Simulation summary

Within hybrid DFT (HSE06), W2Mo2Si7Ge in No. 107 (at 1.5 GPa) is found to have a calculated bandgap of 0.0 eV.

Within DFT-PBEsol, SrMgO2 in No. 141 is found to have a calculated Eg^dir of 3.273 eV.

Within DFT-PBEsol, Ti3C2 in No. 164 is found to have a ΔEf of -0.8 eV/atom.

La3Mg2Ga in No. 164 was studied in mBEEF, where its mean atomic volume equals 28 Å^3/atom.

SrCu2Si in P63/mmc (on the lattice of CaCu2Si) was studied in DFT-PBEsol, where its electronic density of states near the Fermi level (within about 0.2 eV) equals 0.338 states/eV per atom.

Within HSE06+BSE, beryllium sulfide in No. 136 (+4.5% biaxial strain in the (001) plane, other dimensions held) is found to have a RI at 589 nm (incl. excitons) of 2.390.

Nb4Pt in No. 166 was studied in DFT-PBEsol, where its mean atomic volume equals 17 Å^3/atom.

Within HISS, Zn2CdAl2 in No. 139 is found to have a mean atomic volume of 18 Å^3/atom.

SrMgAuAg in No. 160 was studied in DFT-PBEsol, where its ΔEf equals -0.5 eV/atom.

CsScS2 in No. 194 (-3% uniaxial strain along [1-100]) was studied in DFT (LDA), where its wavenumber of the lowest-lying optical phonon at the Brillouin zone centre (negative if imaginary) equals 54.17 cm-1.

Within DFT (LDA), LaCdAsO in No. 129 is found to have a mean atomic volume of 20 Å^3/atom.

Within DFT (r2SCAN), VIrSn in No. 216 is found to have a mean atomic volume of 18 Å^3/atom.

Within MACE-MPA-0+D3(BJ) (machine-learned potential), rhombohedral Sb2Te3 in R-3m (+1.6% uniaxial strain along [1-100], other dimensions held) (remark: without LO-TO splitting) is found to have a highest phonon wavenumber at q = 0 (without LO–TO splitting) of 172 cm-1. As measured, unstrained Sb2Te3 (rhombohedral, R-3m) has a highest zone-centre phonon of 165 cm⁻¹ (Raman spectroscopy).

Within PBEsol+SOC, Eu2Rh4AsP3 in No. 38 is found to have a net magnetic moment μ of 1.3 Bohr magnetons per atom.

Pb3MgS3Se in No. 160 was studied in hybrid DFT (HSE06), where its calculated bandgap equals 0.7 eV.

Within TASK, Ga3AlB3N7 in No. 160 (at 8 GPa) is found to have a calculated bandgap of 3.8 eV.

Na2SrOsO6 in No. 225 was studied in MACE-MPA-0 (machine-learned potential), where its mean atomic volume equals 16 Å^3/atom.

Within DFT-PBEsol, Cd4MnSe2Te3 in No. 44 (remark: not the ground state; doubtful: the gap is so narrow that the bands may be crossed or inverted) is found to have a calculated bandgap of 0.1 eV.

Within DFT (r2SCAN), CaPdSb2O6 in R3 (on the lattice of CaPdBi2O6) (remark: without LO-TO splitting) is found to have a highest phonon wavenumber at q = 0 (without LO–TO splitting) of 723 cm-1.

VMo2N3 in R32 was studied in DFT (LDA), where its ΔEf equals -1.3 eV/atom.

CsKHgTe in No. 216 was studied in mBJ, where its calculated bandgap equals 2.7 eV.

Gd2In2Se5S in No. 8 was studied in rVV10, where its bulk elastic modulus equals 37 GPa.

Ti2VMo2 in No. 166 was studied in PET-MAD-S 1.6 (machine-learned potential), where its ΔEf equals -0.1 eV/atom.

B1 potassium fluoride (-1.6% biaxial strain in the (111) plane) was studied in DFT (r2SCAN), where its wavenumber of the lowest-lying optical phonon at the Brillouin zone centre (negative if imaginary) equals 203.5 cm-1.

Within EAM (force field), ZrTiAg in No. 107 (+2% uniaxial strain along [100]) is found to have a mean atomic volume of 20 Å^3/atom.

Ti2TaMoSi4 in No. 25 was studied in DFT (r2SCAN), where its electronic density of states near the Fermi level (within about 0.2 eV) equals 0.460 states/eV per atom.

Within MS1, Ba2MgS2BrCl in I4mm is found to have a ΔEf of -2.2 eV/atom.

Within DFT (r2SCAN), Be2SSe in I-42d (at 15 GPa) is found to have a mean atomic volume of 14 Å^3/atom.

Within vdW-DF2, potassium bifluoride in No. 166 is found to have a wavenumber of the lowest-lying optical phonon at the Brillouin zone centre (negative if imaginary) of 141.7 cm-1.

chalcopyrite silver gallium telluride was studied in hybrid DFT (HSE06), where its ΔEf equals -0.4 eV/atom. As measured, AgGaTe2 (I-42d) has a formation enthalpy of -140.2 kJ/mol, or -0.3633 eV/atom.

Au3VSe4 in No. 215 was studied in DFT (LDA) (remark: without LO-TO splitting), where its highest phonon wavenumber at q = 0 (without LO–TO splitting) equals 283 cm-1.

Within PBEsol+SOC, BeZnTe2 in No. 156 (remark: doubtful: it includes the strain energy of another functional's geometry) is found to have a ΔEf of -0.3 eV/atom.